{"formula": "BaO3W", "sg": "Pm-3m", "xc": "WC", "remark": "without LO-TO splitting", "highest Γ-point phonon frequency [cm-1]": 577}
{"formula": "BCl", "sg": "P42/nmc", "case": "at 1.5 GPa", "xc": "HSE06+D3", "remark": "without LO-TO splitting", "highest Γ-point phonon frequency [cm-1]": 1406, "measured": "BCl (P42/nmc) at ambient pressure: highest zone-centre phonon 1302 cm⁻¹ (Raman and infrared spectroscopy)"}
{"formula": "HgSb4Sn2Zn", "sg": "I-4", "xc": "PET-OMat-S (machine-learned potential)", "remark": "without LO-TO splitting", "highest Γ-point phonon frequency [cm-1]": 174}
{"formula": "HfZr2B6", "sg": "P6/mmm", "xc": "MACE-MPA-0 (machine-learned potential)", "remark": "without LO-TO splitting", "highest Γ-point phonon frequency [cm-1]": 739}
{"formula": "YNi4Ge", "sg": "Cmmm", "xc": "MACE-MPA-0 (machine-learned potential)", "remark": "without LO-TO splitting", "highest Γ-point phonon frequency [cm-1]": 294}
{"formula": "PVZr", "sg": "P-62m", "xc": "MACE-MPA-0 (machine-learned potential)", "remark": "without LO-TO splitting", "highest Γ-point phonon frequency [cm-1]": 413}
{"formula": "GaIn2Zr", "sg": "I4/mmm", "xc": "HSE06", "remark": "without LO-TO splitting", "highest Γ-point phonon frequency [cm-1]": 193}
{"formula": "CdHg5S2Se4", "sg": "P1", "case": "+1% biaxial strain in the (001) plane, other dimensions held", "xc": "PBEsol", "remark": "without LO-TO splitting", "highest Γ-point phonon frequency [cm-1]": 255}